Task: estimate the r²SCAN+SOC result for Cd₂Zn₂SSe₃ (#38).
Answer: V/N 25 A^3/atom

Q: What does r²SCAN+D3(BJ) give for TiTaS (#129)?
A: The a-axis length is 3.292 Å, the lattice parameter c is 9.085 Å, the ρ_calc is 8.797 g/cm³, the avg. NN distance r_NN is 2.505 Å and the mean nearest-neighbour (NN) distance of sulfur for a coordination number of 5 is 2.490 Å.

Q: What does DFT (PBEsol) give for TiCr₃N₄ (#221) (remark: not the ground state)?
A: The polycrystalline Poisson's ratio ν (Hill average) is 0.256, the longitudinal wave speed c_L in a polycrystal is 8.813 km s⁻¹, the transverse wave speed c_T in a polycrystalline solid is 5.051 km s⁻¹ and the Debye temperature from elastic constants is 811.2 K.

Task: estimate the WC result for VNi₂Si₂ (#139) (remark: doubtful: it includes the strain energy of another functional's geometry).
Answer: E_form -0.4 eV atom⁻¹

Q: What does PET-MAD-S 1.6 (machine-learned potential) give for TaMo5 (P-1)?
A: The ω_max(Γ) of the simulation cell is 220.6 cm⁻¹.

Q: What does MACE-MPA-0 (machine-learned potential) give for TiCr₃ (#71)?
A: The lowest ω_opt(Γ) (< 0 if imaginary) is 157.0 cm⁻¹.

Q: What does DFT (PBEsol) give for BeGeN₂ (#122)?
A: The bulk modulus K is 202 GPa.

Task: estimate the DFT (r2SCAN) result for Au₃Ag₂ (#12) (at 2 GPa).
Answer: lowest ω_opt(Γ) (< 0 if imaginary) 61.76 cm⁻¹

Task: estimate the SG4 result for PbS₂ (lead(IV) sulfide) (#58).
Answer: E_form -0.2 eV atom⁻¹

Task: estimate the HISS result for Ga₄Te₃Se₃ (#1).
Answer: calculated direct gap E_g,dir 2.462 eV

Q: What does DFT (r2SCAN) give for AgBSe₂ (#122)?
A: The ρ_calc is 6.011 g/cm³, the avg. NN distance r_NN is 2.230 Å, the a-axis length is 5.783 Å, the lattice parameter c is 9.140 Å and the mean nearest-neighbour (NN) distance of boron for a coordination number of 4 is 2.089 Å.

Task: estimate the hybrid DFT (HSE06) result for La3Y3InGa2Ge3 (C2) (-3% biaxial strain in the (001) plane).
Answer: V/N 25 A^3/atom

Q: What does DFT (r2SCAN) give for ScNi₂Si₂ (#139)?
A: The intrinsic resistivity at 300 K is 16 μΩ-cm.

Task: estimate the PET-MAD-S 1.6 (machine-learned potential) result for MgAg₂SnSe₄ (#111) (+1.5% [001] uniaxial strain).
Answer: V/N 27 A^3/atom

Q: What does HISS give for Tl₂H₂I₃Br (#42)?
A: The calculated direct gap E_g,dir is 2.955 eV.

Task: estimate the hybrid DFT (HSE06) result for PtNi4 (I4/m) (-3% uniaxial strain along [110]).
Answer: DOS near E_F (about ±0.2 eV) 0.276 states/eV per atom, electron spin polarization in an energy window around E_F -21.57 %, highest spin magnetic moment among all atomic sites 1.099 μ_B, energy relative to the unstrained structure 1.089 meV atom⁻¹ and uniaxial stress (tension positive) -1.757 GPa

Q: What does r²SCAN+SOC give for CaCu4As2 (R-3m) (+2.25% shear strain between [0001] and [1-100])?
A: The DOS near E_F (about ±0.2 eV) is 0.187 states/eV per atom, the energy relative to the unstrained structure is 0.495 meV atom⁻¹ and the shear stress τ is 0.457 GPa.

Q: What does PET-OMat-S (machine-learned potential) give for SrHfCoAs₂ (#119)?
A: The C44 is 20.75 GPa, the polycrystalline Poisson's ratio ν (Hill average) is 0.326, the longitudinal wave speed c_L in a polycrystal is 3.669 km s⁻¹, the transverse wave speed c_T in a polycrystalline solid is 1.864 km s⁻¹ and the Debye temperature from elastic constants is 223.1 K.

Task: estimate the DFT (r2SCAN) result for TiV₃C₂N₂ (#139) (in the unit cell of TiNb₃C₂N₂).
Answer: avg. NN distance r_NN 2.198 Å and average nearest-neighbor distance at the 6-coordinate V site 2.203 Å

Q: What does r²SCAN+SOC give for In₂B₃P₂Sb₃ (#44) (remark: doubtful: it includes the strain energy of another functional's geometry)?
A: The E_form is 0.2 eV atom⁻¹.

Q: What does rigid-ion Morse (force field) give for SrAl4O7 (C2/c) (+2% uniaxial strain along [010])?
A: The V/N is 13 A^3/atom.
Measurements on unstrained SrAl4O7 (C2/c) find a volume of 13.03 Å³/atom (diffraction).

Q: What does DFT (r2SCAN) give for In₃Ga₂AsBi₄ (#44) (in the unit cell of In₃Ga₂AsSb₄)?
A: The avg. NN distance r_NN is 2.697 Å and the average nearest-neighbor distance at the 4-coordinate Bi site is 2.754 Å.

Q: What does hybrid DFT (HSE06) give for BaYPd₂P₂ (#164)?
A: The calculated band-gap energy is 0.0 eV.

Q: What does r²SCAN+SOC give for SrIn₄ (#139) (in the unit cell of KIn₄)?
A: The DOS near E_F (about ±0.2 eV) is 0.262 states/eV per atom.